Simulation summary

* K2Li4Cu9Si5 in P4/nmm: r2SCAN meta-GGA formation energy -0.2 eV per atom
* Rb2Na2Li2Te5 in Imm2: r2SCAN meta-GGA density 3.98 g/cm³, energy above competing phases 64 meV/atom, cohesive energy 2.63 eV/atom
* Sn2SbTe2 in I4/mmm: r2SCAN meta-GGA net magnetic moment 0.0 μB per atom
* Li2In3 in P4/m: r2SCAN meta-GGA share of sunlight that a flat surface absorbs 19 %, plasmonic quality −ε1/ε2 at 532 nm 1.45, reflectance at 532 nm 78 %, transmittance of daylight through a film 10 nm thick 21 %, contrast of the reflectance between polarisations at 532 nm 14 points, ratio of the second-greatest to the greatest of the three principal plasma energies 1
* Cu2SiSe4 in I-42m: r2SCAN meta-GGA net magnetic moment 0.0 μB per atom
* AuAlGeSe4 in Pccm: r2SCAN meta-GGA volume 28 Å³ per atom
* KAgBr4 in I4/mcm: r2SCAN+rVV10 field gradient Vzz at Br 56.63 10²¹ V/m², asymmetry η of the gradient at Br 0.17, quadrupole resonance frequency of ⁷⁹Br 212.4 MHz, quadrupole coupling of ⁷⁹Br 422.7 MHz
* FrTaB2O6 in Pmn2_1: r2SCAN meta-GGA formation energy -2.8 eV per atom
* La2Ni2Zn in Immm: r2SCAN meta-GGA phonon-limited resistivity at 300 K along the best direction in r2SCAN 56.91 μΩ cm
* CaB4O7 in R-3: r2SCAN+rVV10 formation energy -2.8 eV per atom [experimental value: CaB4O7 (P21/c): formation enthalpy = -2.887 eV/atom (single crystal, 298 K)]
* TiFe3 in Fm-3m: r2SCAN meta-GGA root-mean-square Fermi velocity 3.87 10⁵ m/s, excess of the majority spin's squared plasma frequency over the minority's -2.5 eV²
* L12 YIn3: r2SCAN meta-GGA resistivity at 300 K 13 μΩ cm [experimental value: resistivity = 8 μΩ cm (single crystal, 295 K, four-wire resistance)]
* Li5TiP3 in C2/m: an independent-particle absorption spectrum (r2SCAN+rVV10, shifted to HSE06's gap) electronic permittivity by independent particles 7.46, long-wave birefringence by independent particles 0.253, long-wave refractive index by independent particles 2.73, spread of the onset of absorption between polarisations 0.12 eV, computed height of the onset of absorption above the band gap 0.33 eV
* Na2ZnSnSe4 in I-4: HSE06 hybrid DFT computed least direct gap 2.34 eV
* AlIBr4 in C2: rev-vdW-DF2 net magnetic moment 0.0 μB per atom
* K3ScV2O8 in P-3m1: HSE06 hybrid DFT computed band gap 4.7 eV
* ScI2 in P-3m1: r2SCAN+rVV10 volume 33 Å³ per atom
* LiMoO2(PO4) in P1: r2SCAN meta-GGA density 3.18 g/cm³, energy above competing phases 38 meV/atom, cohesive energy 5.33 eV/atom
* MgIn2Se4 in Fd-3m: r2SCAN meta-GGA electronic permittivity 6.82
* Na2SO4·H2O in Pmn21: DFT (PBEsol) computed least direct gap 4.84 eV
* VMo2B4 in Immm: r2SCAN meta-GGA spin polarisation of the current, negative for the minority spin 0.0 %, lowest plasma frequency of any direction 5.52 eV, highest plasma frequency of any direction 5.92 eV, mean product of resistivity and mean free path 8.8 10⁻¹⁶ Ω m², resistivity times mean free path, along the best axis 8.2 10⁻¹⁶ Ω m², resistivity times mean free path, along the worst axis 9.2 10⁻¹⁶ Ω m²
* Cs2Te2 in Immm: HSE06 hybrid DFT computed least direct gap 1.96 eV
* NaZn2Cl5 in P2_1: r2SCAN+rVV10 lowest optical vibration at Γ 42 cm⁻¹, highest vibration at Γ, with the longitudinal shift 350 cm⁻¹
* Rb3(NO2)Br2 in P1: r2SCAN+rVV10 net magnetic moment 0.0 μB per atom